First-principles data

- Pb2SSe (R-3m), (11-20) surface, 8.6 Å film: HSE06@PBE theoretical E$_g$ (direct) 1.885 eV [experiment: bulk PbS0.5Se0.5 (alloy, Fm-3m): band gap 0.33 eV (300 K)]
- (11$\bar{2}$0)-oriented 15R-zinc monosulfide surface, thickness t = 7.7 Å: PET-MAD-S 1.6 (machine-learned potential) E$_{surf}$ 0.52 J m⁻²